BiTaO4 (Pnna) | DD-RSH-CAM with spin-orbit coupling | calculated difference between the lowest direct and fundamental band gaps (E_dir − Eg) in DD-RSH-CAM: 0.05 eV
rhombohedral Ni3WO6 (R-3, #148), temperature: 300, grain: 20 | Boltzmann equation in r²SCAN+U | average frequency-normalised phonon broadening at 300 K from r2SCAN+U Boltzmann transport calculations: 11.43 %
orthorhombic Cd3V2O8 (Cmce, #64) | HSE06 hybrid DFT | mean atomic volume: 13.4 Å³ per atom
tetragonal CeCr2Si2C (P4/mmm, #123), (1 1 3) slab | r2SCAN meta-GGA | E_vac − EF: 4.00 eV
tetragonal Cu2InGaTe4 (I-4, #82), temperature: 600, bands: hse06, carriers: holes, doping: 19 | AMSET without the carriers' screening of phonons (r²SCAN's bands fitted to HSE06's, without spin-orbit coupling) | POP share of the total hole scattering rate at 600 K (pure crystal): 85 % | 1/τ_POP (holes, pure crystal, 600 K): 44.9 per ps | p-type conductivity at p = 10¹⁹ cm⁻³ and 600 K (AMSET): 85 S/cm | p-type Seebeck coefficient S (10¹⁹ cm⁻³, 600 K, AMSET): 441 μV K⁻¹
rhombohedral NaBi2FeO6 (R3, #146), temperature: 300 | HSE06 hybrid DFT | relative contribution of four-phonon processes to the scattering of heat-carrying modes at 300 K, from the Boltzmann transport equation with HSE06: 8.4 % | mean free path above which phonons carry half of the heat at 300 K (Boltzmann transport, HSE06): 28.7 nm
Tc3Ru (Pm-3m), (111) surface | r2SCAN meta-GGA | E_vac − EF: 4.78 eV
Mg2NF (I41/amd) | GW (G0W0@r²SCAN) | calculated band gap: 4.64 eV
cubic Ti2Pt (Fd-3m, #227) | r²SCAN, quasi-harmonic to first order | r2SCAN-calculated average linear thermal expansivity at T = 300 K: 6.6 ppm/°C | linear thermal expansivity α averaged from 300 K to 1000 K using the r2SCAN meta-GGA: 6.8 ppm/°C | average Grüneisen parameter at 300 K (r2SCAN): 1.41 | r2SCAN thermal pressure coefficient at 300 K: 3.34 MPa/K
bridgmanite (MgSiO3) (Pnma) | r2SCAN meta-GGA | mean atomic volume: 8.1 Å³ per atom; vs experiment: volume = 8.13 Å³/atom (diffraction)
sulvanite Cu3NbTe4 (P-43m) | HSE06 hybrid DFT | calculated smallest direct band-gap energy Eg,dir: 2.04 eV
Bi4(P2Se6)3 (P21/c), wavelength: 630, thickness: 600, diameter: 10, bias: 0.5, gap: HSE06, bands: semilocal, electron mobility: 10 | a photodiode's simulation (drift-diffusion from r²SCAN+rVV10 and HSE06, with an input set by hand) (remark: with an input set by hand) | photodiode 3 dB bandwidth: 1.40 GHz | quantum efficiency under 630 nm illumination: 76 % | bandwidth-efficiency product: 1.06 GHz | photocurrent density at saturation: 1165.9 A/cm²
monoclinic Co5Ni3Al18 (Cm, #8), compare: mixture | DFT-LDA | volume in the local-density approximation: 13.20 Å³ per atom | E_form calculated within the LDA: -0.531 eV atom⁻¹
Li6Fe2O7 (P21212) | r²SCAN+U | theoretical density: 2.82 g/cm³ | signed distance to the hull of all other phases (positive above): 110 meV atom⁻¹
cubic Nb3Al2C (P4132, #213) | r2SCAN meta-GGA | phonon-limited resistivity at 300 K along the most conductive direction (r2SCAN, with any spin-orbit correction): 71.81 μΩ·cm
tetragonal RbLaS4 (P4/nbm, #125) | strained cells' stresses (r²SCAN) | AMSET input longitudinal modulus: 65 GPa